DFT results

| Compound | Symmetry | System | Method | Calculated lowest direct band-gap energy E_dir [eV] | experiment |
|---|---|---|---|---|---|
| Ge2SSe | P21/m, #11 | uniaxially strained by -1.6% along [100] | HSE06@PBE | 1.485 | unstrained Ge2SSe (alloy, Pnma): smallest direct gap = 1.38 eV (polarised absorption and photoreflectance) |